Crystal	Symmetry	Case	lab value	Theory	Result
(100) Ge2Si surface	Imma, #74	hydrogen-terminated film, 5.9 Å thick	-	HSE06@PBE	calculated band gap 2.18 eV
Sn3PbSe4	Pm-3m	-	-	LDA	volume 25.9 Å³ per atom
Al5YN6	P2/m, #10	-	-	HSE06	calculated band gap 3.14 eV
(110) chalcopyrite zinc tin arsenide surface	-	8.3 Å thick film	-	GGA-PBEsol	electron affinity 4.46 eV
ordered Al0.25In0.75P	P-43m, #215	-	Al0.25In0.75P (alloy, P63mc): band gap = 2.05 eV (nanostructure, 300 K, cathodoluminescence)	GGA-PBEsol	calculated widest gap near the Fermi level 1.004 eV; calculated gap between filled and empty levels 1.004 eV
PtNi2	I4/mmm	(110) surface, 5.6 Å film	-	GGA-PBEsol	net moment 0.62 μB per atom
(10-10) FeCrSb2 surface	P-3m1, #164	13.6 Å thick film	-	GGA-PBEsol	calculated band gap 0.00 eV
GeS (germanium monosulfide)	R3m, #160	(11-20) slab, 22.6 Å thick film	bulk GeS (Pnma): smallest direct gap = 1.6 eV (single crystal, room-temperature absorption)	GGA-PBEsol	calculated smallest direct gap 0.582 eV